## GaSe in P6₃/mmc, (11-20)-plane biaxial strain: +1%
rev-vdW-DF2 results
volume per atom: 21.9 Å^3/atom
experiment: unstrained GaSe (P-6m2): volume = 24.14 Å³/atom (diffraction)